Calculated properties

compound & symmetry & case & theory & remark & result & measured \\
\hline
NaTl$_2$InBr$_4$ & P2/m & - & PBEsol & - & minimum optical phonon frequency ω$_{min}$ at the Γ point (imaginary modes negative) 21.65 cm⁻¹ & - \\
La$_4$NiPt$_3$Si$_4$ & C2 & external pressure of 1 GPa & r2SCAN & - & electronic DOS in a window of about ±0.4 eV centered on the Fermi energy 0.634 states/eV per atom & - \\
magnesium telluride & R3m & - & LC-ωPBE & - & theoretical minimum vertical band gap 7.845 eV & MgTe (F-43m): band gap = 3.5 eV (quoted in the Experimental column of Table 1) \\
gadolinium tantalate & P2/c & -1% biaxial strain parallel to (001) & PBEsol & without LO-TO splitting & highest optical phonon frequency at Γ 801 cm⁻¹ & - \\
CdRhPdZn & F$\bar{4}$3m & - & r2SCAN & - & electronic DOS in a window of about ±0.2 eV centered on the Fermi energy 0.212 states/eV per atom; mean Fermi velocity ⟨v$_F$⟩ 8.382 10⁵ m/s & - \\
SrSnPbTe3 & #44 & on the lattice of CaSnPbTe3 & PBEsol & doubtful & relative permittivity ε$_r$ (electronic contribution, averaged over directions) 20.32; long-wavelength refractive index n$_∞$ averaged over polarisation directions 4.508 & - \\
PbInN & P4/nmm & - & HSE06 & - & theoretical bandgap 0.00 eV & - \\
MgLa$_2$GeO$_6$ & R$\bar{3}$ & external pressure of 5 GPa & PET-OMAD-S (machine-learned potential) & - & minimum optical phonon frequency ω$_{min}$ at the Γ point (imaginary modes negative) 101.3 cm⁻¹ & - \\
GaAl$_2$SbAs$_2$ & Imm2 & - & PBEsol & - & formation energy per atom -0.29 eV per atom & - \\
TaSnS$_3$Se & P3m1 & - & r2SCAN+D3(BJ) & without LO-TO splitting & highest optical phonon frequency at Γ 375 cm⁻¹ & - \\
CaIn$_2$PbCl$_6$ & R3 & - & PET-MAD-S 1.6 (machine-learned potential) & without LO-TO splitting & highest optical phonon frequency at Γ 250 cm⁻¹ & - \\
Ti$_2$Te & P6$_3$/mmc & - & mBEEF & - & electronic DOS in a window of about ±0.2 eV centered on the Fermi energy 0.711 states/eV per atom & - \\